First-principles data

* Sr3As4 (Fdd2): r2SCAN bulk modulus B$_0$ 41 GPa
* Pt$_5$Te$_4$ (P2$_1$/c): r²SCAN+rVV10 bulk modulus B$_0$ 132 GPa
* sarcopside Fe$_3$O$_8$P$_2$ (P2$_1$/c): r²SCAN+U bulk modulus B$_0$ 98 GPa
* LuO$_8$P$_2$Y (I$\bar{4}$m2): r2SCAN bulk modulus B$_0$ 156 GPa
* BaNb2O3(PO4)2 (R-3m): r2SCAN bulk modulus B$_0$ 86 GPa
* Cl$_8$Li$_5$Sc (Cmmm): r2SCAN bulk modulus B$_0$ 25 GPa
* hexagonal Ge2Sb2Te5 (P-3m1): r²SCAN+rVV10 bulk modulus B$_0$ 33 GPa [measured: bulk modulus = 44 GPa (trigonal, 298 K, Birch-Murnaghan fit, K' fixed at 4, high-pressure X-ray diffraction)]
* spinel MgS$_4$Y$_2$: r²SCAN+rVV10 bulk modulus B$_0$ 68 GPa
* BN$_2$Na$_3$ (P2$_1$/c): r2SCAN bulk modulus B$_0$ 51 GPa
* CaPbTe$_2$ (P4/mmm): r²SCAN+rVV10 bulk modulus B$_0$ 44 GPa
* Mn11Pd21 (P4/mmm): r2SCAN bulk modulus B$_0$ 152 GPa
* B$_2$S$_4$Sr (R$\bar{3}$): r2SCAN bulk modulus B$_0$ 29 GPa
* OV (Pmmn): r²SCAN+U bulk modulus B$_0$ 180 GPa
* B$_2$GeMg$_2$Rh$_5$ (P4/mbm): r2SCAN bulk modulus B$_0$ 208 GPa
* cubic perovskite O$_3$SrTi: r2SCAN bulk modulus B$_0$ 190 GPa [measured: bulk modulus = 174 GPa]
* BiMnPd$_6$ (P4/mmm): r2SCAN bulk modulus B$_0$ 152 GPa
* Au$_2$Pd$_7$Ta$_3$ (I4/mmm): r2SCAN bulk modulus B$_0$ 225 GPa
* defect chalcopyrite Ga$_2$HgSe$_4$: r²SCAN+rVV10 bulk modulus B$_0$ 41 GPa [measured: bulk modulus = 39 GPa (powder, high-pressure XRD to 13.2 GPa in methanol-ethanol)]
* AlBeHO$_5$Si (P2$_1$/c): r²SCAN+rVV10 bulk modulus B$_0$ 159 GPa [measured: bulk modulus = 159 GPa (euclase, single crystal, isothermal, pressure derivative assumed 4, static compression)]
* Lu2Co2Cl (P63/mmc): PBEsol bulk modulus B$_0$ 59 GPa
* CuMg$_3$Rh$_2$ (Cmmm): r2SCAN bulk modulus B$_0$ 111 GPa
* Ni$_3$Te$_4$V (P$\bar{3}$m1): r2SCAN bulk modulus B$_0$ 62 GPa
* CaHgSn2As4 (I-4): r²SCAN+rVV10 bulk modulus B$_0$ 49 GPa
* α-MnSe (Fm$\bar{3}$m): r2SCAN bulk modulus B$_0$ 72 GPa